Benchmark for C10H10Br2HgN6O2 (P-1)

Volume
- expt.: 12.17 Å³/atom (298 K, diffraction)
- calculated, r2SCAN+rVV10: 11.33 Å³/atom